DFT results

| Compound | Space group | System | Method | Remark | Result | experiment |
|---|---|---|---|---|---|---|
| CuInSi2O6 | R3 | -0.5% isotropic strain within the (0001) plane | DFT-HSE06 | - | mean atomic volume 9.7 Å^3/atom | - |
| BaZrO3 | I4/mcm | - | DFT-PBEsol | - | photon energy at which the absorption coefficient reaches 10 μm⁻¹ 4.082 eV; reflectance R at λ = 589 nm 16.04 %; index of refraction at 589 nm 2.336; optical extinction coefficient at a wavelength of 589 nm 0.000; index of refraction at 193 nm 2.263; optical extinction coefficient at a wavelength of 193 nm 1.808 | - |
| AlGaO3 | C2/c | - | DFT-r2SCAN | - | calculated E_gap 3.70 eV | AlGaO3 (alloy, R-3c): band gap 6.45 eV (film, XPS energy-loss onset) |
| Mg3ZnIn2P2N8 | P1 | - | DFT-HSE06 | - | theoretical density 4.782 g/cm3; average nearest-neighbor distance ⟨dNN⟩ 1.808 angstrom; unit cell dimension a 5.224 angstrom; cell length b 5.631 angstrom; unit-cell parameter c 6.398 angstrom; In-site bond length averaged over the 4 nearest neighbours 2.158 angstrom | - |
| HfPtO4 | C2/m | - | SevenNet-0+D3(BJ) (machine-learned potential) | - | polycrystalline shear modulus in the Voigt-Reuss-Hill approximation 34.01 GPa; Young's modulus (Voigt–Reuss–Hill average) 84.60 GPa; ΔE relative to I41md 128.6 meV atom⁻¹; Poisson's ratio (Hill) 0.244 | - |
| Sc4InC2Pb | P-6m2 | - | DFT-PBEsol | - | D(E) averaged from about 0.2 eV below to about 0.2 eV above EF 0.477 states/eV per atom; polycrystalline shear modulus in the Voigt-Reuss-Hill approximation 59.21 GPa; Young's modulus (Voigt–Reuss–Hill average) 146.4 GPa; elastic modulus C11 189.8 GPa; elastic modulus C12 61.74 GPa; elastic modulus C13 39.74 GPa | - |
| RbKSc2Sb2O | I4mm | - | vdW-DF-C09 | - | D(E) averaged from about 0.2 eV below to about 0.2 eV above EF 0.058 states/eV per atom | - |
| C8H6Te2 | P21/c | - | r2SCAN+D3(BJ) | doubtful: the result may have an error that comes from the set-up or the analysis | CBM effective mass 3.56 m_e | - |
| TiMnIrRu | P-43m | - | DFT-PBEsol | - | bulk modulus 233 GPa | - |
| NaTiS2 | P-3m1 | at 10 GPa | DFT-r2SCAN | - | D(E) averaged from about 0.2 eV below to about 0.2 eV above EF 0.510 states/eV per atom; mean Fermi speed 3.663 10⁵ m/s | - |
| CuGeP2 | Ama2 | - | BEEF-vdW | - | D(E) averaged from about 0.4 eV below to about 0.4 eV above EF 0.333 states/eV per atom | - |
| Ti3SeTe5 | P3m1 | - | mBEEF | doubtful: it includes the strain energy of another functional's geometry | E_f -0.80 eV atom⁻¹ | - |
| LaCuAg3Si2 | Amm2 | - | DFT-PBEsol | - | mean atomic volume 17.6 Å^3/atom | - |
| trigonal Ge2Bi2Te5 | - | - | GW (G0W0@PBEsol) | - | calculated min. direct gap 0.882 eV | - |
| La3Te2S2 | C2/m | - | MACE-MPA-0 (machine-learned potential) | - | bulk modulus 37 GPa | - |
| Be8CoIrAl2 | P-4m2 | at 3 GPa | DFT-HSE06 | - | unit cell dimension a 4.224 angstrom; unit-cell parameter c 11.94 angstrom; theoretical density 5.882 g/cm3; average nearest-neighbor distance ⟨dNN⟩ 2.211 angstrom; minimum distance from Ir to its nearest neighbors 2.475 angstrom; largest Ir–ligand distance in the first coordination shell 2.619 angstrom | - |
| SrMnSO6 | P312 | - | SCAN+rVV10 | - | magnetic moment 0.33 Bohr magnetons per atom | - |
| He | Fm-3m | - | HISS | - | CBM effective mass 1.09 m_e | - |
| CB4Cl6O | R3m | at 0.5 GPa | rVV10 | - | mean atomic volume 20.0 Å^3/atom | CB4Cl6O (R3m) at ambient pressure: volume 22.69 Å³/atom (292 K, diffraction) |
| NpIn3 | Pm-3m | - | DFT-r2SCAN | - | E_f -0.29 eV atom⁻¹ | - |
| S | C2/c | under an applied pressure of 4 GPa | r2SCAN+D3(BJ) | - | mean atomic volume 21.1 Å^3/atom | S (Fddd) at ambient pressure: volume 25.76 Å³/atom (298 K, diffraction) |
| AuGe4 | Ccce | -1.2% biaxial strain in the (010) plane | DFT-r2SCAN | - | D(E) averaged from about 0.2 eV below to about 0.2 eV above EF 0.387 states/eV per atom | - |
| UIrGa5 | P4/mmm | +0.5% axial strain in the [100] direction | DFT-r2SCAN | - | mean atomic volume 17.8 Å^3/atom | unstrained UIrGa5 (P4/mmm): volume 17.96 Å³/atom (diffraction) |
| GdCo2Ge2 | I4/mmm | - | DFT (LDA) | - | magnetic moment 0.00 Bohr magnetons per atom | - |
| Nb5WCo4 | P4/mmm | -0.75% axial strain in the [001] direction | SOGGA | - | mean atomic volume 14.2 Å^3/atom | - |
| Hg3AsCl3 | Pm | - | PET-OMAD-S (machine-learned potential) | - | mean atomic volume 29.9 Å^3/atom | - |
| Zr3PdNi3P4 | Pm | - | PET-OMat-S (machine-learned potential) | - | polycrystalline shear modulus in the Voigt-Reuss-Hill approximation 76.06 GPa; Young's modulus (Voigt–Reuss–Hill average) 195.0 GPa; Poisson's ratio (Hill) 0.282; longitudinal sound velocity vl (polycrystalline) 6.130 km/s; transverse acoustic velocity vT in polycrystalline form 3.379 km/s; Debye temperature from elastic constants 450.5 K | - |
| Pt3Te2 | R32 | - | mBEEF | doubtful: it includes the strain energy of another functional's geometry | E_f -0.38 eV atom⁻¹ | - |
| tetradymite-type Bi2Se2Te | - | (11-20) in-plane biaxial strain of +4.5%, no out-of-plane cell relaxation | r2SCAN+D3(BJ) | - | CBM effective mass 0.17 m_e | - |
| Ti5CoZn4 | P4/mmm | - | DFT-r2SCAN | - | elastic modulus C33 154.8 GPa; elastic modulus C44 19.03 GPa; Poisson's ratio (Hill) 0.398; longitudinal sound velocity vl (polycrystalline) 5.274 km/s; transverse acoustic velocity vT in polycrystalline form 2.174 km/s; Debye temperature from elastic constants 298.9 K | - |
| MgSc2Ir | P4/mmm | +0.5% isotropic strain within the (110) plane | DFT-HSE06 | - | D(E) averaged from about 0.2 eV below to about 0.2 eV above EF 0.334 states/eV per atom; mean Fermi speed 6.976 10⁵ m/s | - |
| Zr6RuSi2 | P-62m | cell parameters taken from Zr6RuGa2 | SevenNet-l3i5 (machine-learned potential) | - | polycrystalline shear modulus in the Voigt-Reuss-Hill approximation 38.11 GPa; Young's modulus (Voigt–Reuss–Hill average) 101.4 GPa; elastic modulus C11 164.9 GPa; elastic modulus C12 83.01 GPa; elastic modulus C13 79.49 GPa; elastic modulus C33 108.6 GPa | - |